DFT results

We ran GGA-PBE on Cd4Se3Te [P3m1, No. 156] and found that its cell volume per atom is 31 A^3/atom.
When InBC [P-6m2] is calculated with GGA-PBE, the lowest q = 0 optical phonon frequency ν_opt (minus sign if imaginary) is -114.2 cm⁻¹.
When HfWV2S8 [P2/m, No. 10] is calculated with MACE-MPA-0 (machine-learned potential), the arithmetic mean of the Voigt and Reuss shear moduli is 48.40 GPa, the VRH Young's modulus is 114.8 GPa, the Poisson's ratio (Hill) is 0.186, the polycrystalline longitudinal elastic wave velocity vl is 4.762 km s⁻¹, the transverse wave speed cT in a polycrystalline solid is 2.959 km s⁻¹ and the Debye temperature from elastic wave velocities is 370.2 K.
When H4FeO2Cl2 (C2/m) is measured, a = 7.352, b = 8.561, c = 3.637 Å (298 K, X-ray powder diffraction, on the paper's own axes). When unstrained H4FeO2Cl2 (C2/m) is measured, the density is 2.358 g/cm³. We ran GGA-PBEsol on H4FeO2Cl2 [C2/m, No. 12] (+1.5% equibiaxial strain in (010)) and found that its cell parameter a is 7.610 Å, its lattice parameter b is 8.274 Å, its unit-cell edge length c is 3.505 Å, its crystallographic density Dx is 2.487 g/cc, its ⟨dNN⟩ is 1.360 Å and its shortest Cl nearest-neighbour distance is 2.137 Å.
We ran rSCAN on tetragonal zirconium oxide (remark: doubtful: it includes the strain energy of another functional's geometry) and found that its energy relative to the fluorite phase is -33.73 meV atom⁻¹.
Experiment gives unstrained Ba2LaNbO6 (C2/m) a volume of 16.10 Å³/atom (diffraction). We ran GGA-PBEsol on Ba2LaNbO6 [C2/m] (-0.8% biaxial strain in the (010) plane) and found that its cell volume per atom is 16 A^3/atom.
We ran GGA-PBEsol on MgZnSe2 [R3m, No. 160] and found that its Debye temperature from elastic wave velocities is 250.4 K.
When ZrCoSb [F-43m] (on the lattice of ZrCoBi) is calculated with LDA (remark: without LO-TO splitting), the highest phonon wavenumber at q = 0 (without LO–TO splitting) is 219 cm⁻¹.
When LiNbSe3 [P4mm, No. 99] is calculated with GGA-PBE (remark: doubtful: it relaxed to a cell whose proportions differ from the given one's by over 8%), the DOS within ~0.2 eV of EF is 0.129 states/eV per atom.
When blue gold (AuIn2) is calculated with PET-OMat-S (machine-learned potential) (remark: without LO-TO splitting), the highest phonon wavenumber at q = 0 (without LO–TO splitting) is 114 cm⁻¹.
When SiH [P-3m1, No. 164] (-3% biaxial strain in (0001), no Poisson relaxation) is calculated with r²SCAN (remark: doubtful), the orientationally averaged effective hole mass (harmonic average) is 0.279 m_0.
We ran r²SCAN on MnFeRh2 [P4/mmm, No. 123] and found that its magnetization M is 0.0 μ_B/atom.